First-principles data

compound	symmetry	case	method	remark	result	lab value
F	P63/m, #176	at 4 GPa	HSE06+D3	doubtful: two programs disagree under rVV10	dilatation ΔV/V -26.95 %	-
HfCuCd	P4/nmm, #129	-	DFT-PBEsol	-	density of states within about 0.2 eV of the Fermi energy 0.787 states/eV per atom; elastic constant C11 131.4 GPa; elastic constant C12 99.42 GPa; elastic constant C13 87.50 GPa; elastic constant C33 193.3 GPa; elastic constant C44 -8.06 GPa	-
ordered Hf0.5Zr0.5O2	I41/a, #88	-	DFT-r2SCAN	-	G_H 68.23 GPa; VRH Young's modulus 183.5 GPa; highest Γ-point phonon frequency of the simulation cell 718.9 cm-1; mixing energy relative to HfO2 and ZrO2 in the P42/nmc structure 0.851 meV per atom; Voigt-Reuss-Hill Poisson ratio ν_VRH 0.345; longitudinal acoustic velocity (polycrystalline average) 5.891 km/s	-
Ta2Ti4C3	P3m1, #156	-	DFT-PBEsol	-	formation enthalpy -0.7 eV per atom	-
Ta2Ti3Ge	R-3m, #166	-	MACE-MPA-0 (machine-learned potential)	-	compression modulus 127 GPa	-
NaCd2AlSe3S	Cm, #8	-	DFT-r2SCAN	-	formation enthalpy -1.0 eV per atom	-
ordered MgSe0.75Te0.25	Cm, #8	+0.5% uniaxial deformation along [010]	DFT-r2SCAN	-	lowest Γ-point phonon frequency excluding acoustic modes (imaginary reported as negative) 51.30 cm-1; relative permittivity ε_r (electronic contribution, averaged over directions) 4.460; mean long-wavelength refractive index 2.112	-
rock-salt TiN	Fm-3m, #225	ε_biax = +2% in the (111) plane	DFT-HSE06	-	mean atomic volume 10 Å^3/atom	unstrained TiN (Fm-3m): volume 9.51 Å³/atom (diffraction)